Calculated properties

With r2SCAN, we obtain for Zn4SSeTe2 (Pmm2) a formation energy from the elements of -0.4 eV atom⁻¹.
Calculations on NbTaBaO6 (Cm) with AM05 yield a formation energy from the elements of -3.0 eV atom⁻¹.
Calculations on tetragonal BTO (P4mm) with SOGGA yield a formation energy from the elements of -3.2 eV atom⁻¹. Experimentally, it has a formation enthalpy of -3.441 eV/atom (298 K, Barin's thermochemical tables).
With PET-OMat-S (machine-learned potential), we obtain for Sn3As2SeS5 (P1) a formation energy from the elements of -0.3 eV atom⁻¹.
With PET-OMat-S (machine-learned potential), we obtain for GePtS2Se2 (Imm2) a formation energy from the elements of -0.3 eV atom⁻¹.
Calculations on ordered Hf0.5Zr0.5O2 (P-421m) with LAK (remark: doubtful: it includes the strain energy of another functional's geometry) yield a formation energy from the elements of -3.9 eV atom⁻¹.
Calculations on Al6P5As (C222) with LAK (remark: doubtful: it includes the strain energy of another functional's geometry) yield a formation energy from the elements of -0.7 eV atom⁻¹.
With MS0, we obtain for AgYS2 (Pmm2) a formation energy from the elements of -1.4 eV atom⁻¹.
With r2SCAN, we obtain for Al2GaAs2Sb (Imm2) a formation energy from the elements of -0.4 eV atom⁻¹.
With RPA@r2SCAN, we obtain for Ti2GeN (R-3m) a formation energy from the elements of -1.1 eV atom⁻¹.
With PBEsol, we obtain for Au2Ag2La (Immm) a formation energy from the elements of -0.4 eV atom⁻¹.
Calculations on YLaS2 (R-3m) with PBEsol yield a formation energy from the elements of -2.2 eV atom⁻¹.
With PET-OMat-S (machine-learned potential), we obtain for Al2P (P-3m1) a formation energy from the elements of 0.1 eV atom⁻¹.
Calculations on Ni3PtSr2 (R-3m) with BLYP (remark: doubtful: it includes the strain energy of another functional's geometry) yield a formation energy from the elements of -0.4 eV atom⁻¹.
Calculations on AlIr2Si (Fm-3m) with LDA yield a formation energy from the elements of -0.6 eV atom⁻¹.
Calculations on Sr2Pt2Sn (Immm) with SCAN (remark: doubtful: it includes the strain energy of another functional's geometry) yield a formation energy from the elements of -1.0 eV atom⁻¹.
Calculations on Ga4BNP4 (Cm) with r2SCAN+SOC (remark: doubtful: it includes the strain energy of another functional's geometry) yield a formation energy from the elements of -0.4 eV atom⁻¹.
With PET-MAD-S 1.6 (machine-learned potential), we obtain for AgLi5H4At2 (C222) a formation energy from the elements of -0.5 eV atom⁻¹.
Calculations on Ga5InP6 (R3) with SCAN yield a formation energy from the elements of -0.4 eV atom⁻¹.
Calculations on LaTaN2O (Ima2) with PBEsol yield a formation energy from the elements of -2.1 eV atom⁻¹.
With HSE06, we obtain for PtNb (Pmma) a formation energy from the elements of -0.8 eV atom⁻¹.
Calculations on Au2CuY (I4/mmm) with PBEsol yield a formation energy from the elements of -0.5 eV atom⁻¹.
With optB88-vdW, we obtain for Mo2AlSb3 (P-4m2) a formation energy from the elements of 0.1 eV atom⁻¹.
With LDA, we obtain for HfHgCl6 (R-3) (remark: doubtful: it includes the strain energy of another functional's geometry) a formation energy from the elements of -1.5 eV atom⁻¹.
With vdW-DF2, we obtain for TlRbCs2F4 (P2/m) a formation energy from the elements of -2.7 eV atom⁻¹.
With vdW-DF, we obtain for Cu2ZnGeSe3Te (Cm) (remark: doubtful: it includes the strain energy of another functional's geometry) a formation energy from the elements of -0.2 eV atom⁻¹.
Calculations on PbMgCs2S4 (I-42m) with r2SCAN+SOC yield a formation energy from the elements of -1.1 eV atom⁻¹.
With r2SCAN-L, we obtain for ordered Ga0.5Al0.5Sb (P21/m) a formation energy from the elements of -0.1 eV atom⁻¹.
Calculations on Sb4AsPS4 (Cm) with HSE06+D3(BJ) yield a formation energy from the elements of -0.3 eV atom⁻¹.
Calculations on ScInTe2 (R-3m) with PBEsol yield a formation energy from the elements of -0.8 eV atom⁻¹.
With HSE06, we obtain for IrMn3 (Pm-3n) (remark: not the ground state) a formation energy from the elements of 0.0 eV atom⁻¹.
Calculations on CsGaTe2 (C2) with PET-OMAD-S (machine-learned potential) yield a formation energy from the elements of -0.7 eV atom⁻¹.